Computed values

## In2Ga4P3Sb3 in Pmm2, neutral In-on-Ga antisite (next to 4 P), 24-atom cell, from the pure elements
SevenNet-l3i5 (machine-learned potential) results
energy of formation: 0.07 eV

## ordered Hf₀.₅Zr₀.₅O₂ in I4₁/a, #88, point defect Zrᵢ×, supercell of 24 atoms
TPSS results
computed width of the largest electronic gap close to EF: 1.859 eV
computed ε(lowest unoccupied) − ε(highest occupied): 0.753 eV

## AlTlF₄ in P4/mmm, #123
GW (G0W0 from PBEsol) results
computed band-gap energy: 6.85 eV

## SiSe₂ in C2/c, #15, point defect Br_{Se}, on 1 of 24 sublattice sites
PBE+D3(BJ) results
energy of substitution: 0.94 eV

## ordered WS₀.₅Se₁.₅ in C2/m, #12, 2D slab, 2 monolayers
r2SCAN+D3(BJ) results
hole conductivity effective mass (directional harmonic mean): 1.210 mₑ

## NbTa₂N₃ in P6̄2c, #190
DFT (r2SCAN) results
remark: doubtful: it includes the strain energy of another functional's geometry
formation enthalpy: -1.38 eV atom⁻¹

## AlGa₅P₆ in P3m1, #156, point defect Sn_{Ga} (site 1 of 5), 20% Sn doping
PBE+D3(BJ) results
remark: doubtful
total magnetic moment per cell: 0.284 Bohr magnetons
maximum local spin moment: 0.036 Bohr magnetons

## CuAl in R3̄m, #166, point defect Cd_{Al}, on 1 of 16 sublattice sites
PBE+D3 results
density of states N(E) averaged over approximately EF ± 0.4 eV: 0.307 states/eV per atom

## ordered Sn₀.₅Ge₀.₅ in F4̄3m, #216, point defect Al_{Sn}, 25% Al doping
PBE+D3(BJ) results
density of states N(E) averaged over approximately EF ± 0.4 eV: 0.308 states/eV per atom

## Ge₃Si₂C in Cm, #8
DFT (PBEsol) results
formation enthalpy: 0.21 eV atom⁻¹

## Ti3InN4 in Pm-3m, neutral Ti-on-In antisite, 32-atom cell
DFT (PBE) results
density of states N(E) averaged over approximately EF ± 0.4 eV: 0.396 states/eV per atom

## ordered Sn₀.₅Si₀.₅O₂ in Cmmm, #65, point defect V_{O}× (3-fold site), supercell size: 24 atoms, reference: pure elements
DFT (PBE) results
remark: doubtful: it includes the strain energy of another functional's geometry
energy of formation: 3.51 eV

## Cu₂HfSc in P4/mmm, #123, (110) facet, film thickness 11.3 Å
DFT (PBEsol) results
average nearest-neighbor distance: 2.667 Å
geometric slab thickness excluding atomic radii: 9.324 Å
shortest nearest-neighbor distance: 2.621 Å

## 1H-AlCaSi, point defect Sn_{Si}, on 1 of 8 sublattice sites
DFT (r2SCAN) results
energy of substitution: 0.29 eV

## Ni₃Pd₂Pt₂IrSi₄ in Pm, #6
SevenNet-0 (machine-learned potential) results
V/N: 13.4 A^3/atom

## ZrO₂, slab cut parallel to the (100) plane, with a thickness of about 10 Å
DFT (PBE) results
electron affinity χ: 3.69 eV

## HgPt₃ in Pm3̄m, #221, (111) facet, film thickness 4.6 Å
DFT (PBEsol) results
surface energy per unit area: 1.36 J/m2

## AlInSc₃N₅ in Cm, #8
DFT (PBEsol) results
shortest nearest-neighbor distance: 2.048 Å

## ordered In₀.₇₅Ga₀.₂₅Sb in Cm, #8
PET-OMat-S (machine-learned potential) results
formation enthalpy: -0.11 eV atom⁻¹

## Zn₄CaSrP₄ in C2/m, #12, (010) facet, film thickness 8.0 Å
HSE06@PBE results
VBM depth below vacuum: 4.50 eV

## Pb₂SnCo₃Th₃ in Amm2, #38
PET-OMat-S (machine-learned potential) results
formation enthalpy: -0.35 eV atom⁻¹

## Zr3WRu2Si3 in Amm2, (010) surface, 11.8 Å film
DFT (PBE) results
E_vac − EF: 4.01 eV

## Ti5NiBPb2 in Amm2
MACE-MPA-0 (machine-learned potential) results
bulk modulus: 113 GPa

## WMoSe4 in C2/m
hybrid DFT (HSE06) results
computed lowest direct bandgap: 1.693 eV
experiment: WMoSe4 (alloy, P63/mmc): smallest direct gap 1.6 eV (80 K, reflectance)

## K₂Sb₂HfS₆ in P3̄, #147, (101̄0) facet, film thickness 17.6 Å
DFT (PBE) results
remark: doubtful: it includes the strain energy of another functional's geometry
surface energy per unit area: 0.42 J/m2

## SnCuAg₂ in P2₁/m, #11, (010) facet, film thickness 4.6 Å
PET-OMAD-S (machine-learned potential) results
surface energy per unit area: 0.83 J/m2

## PtIrSi₂ in P2₁/m, #11, point defect In_{Si} (6-fold site), on 1 of 16 sublattice sites
DFT (PBEsol) results
energy of substitution: 1.47 eV

## Nb, (110) facet, film thickness 13.8 Å
optB86b-vdW results
density of states N(E) averaged over approximately EF ± 0.2 eV: 1.407 states/eV per atom

## HfLi₂F₆ in P3̄1m, #162, (101̄0) facet, film thickness 17.2 Å
PET-MAD-S 1.6 (machine-learned potential) results
surface energy per unit area: 0.38 J/m2

## Li2Si2O5 in Ccc2
DFT (PBEsol) results
lattice parameter a: 5.833 Å
lattice constant b: 14.69 Å
c: 4.793 Å
experiment: a = 5.8, b = 14.66, c = 4.806 Å (Weissenberg and precession X-ray photographs, on the paper's own axes)

## SnSi₂GeO₈ in P1, #1, point defect V_{O}× (site 6 of 8), supercell size: 24 atoms, reference: pure elements
r2SCAN+D3(BJ) results
remark: doubtful: it includes the strain energy of another functional's geometry
energy of formation: 4.22 eV

## VTa₃O₁₀ in Pm, #6, point defect N_{O} (site 2 of 10), 10% N doping
DFT (PBE) results
computed ε(lowest unoccupied) − ε(highest occupied): 0.000 eV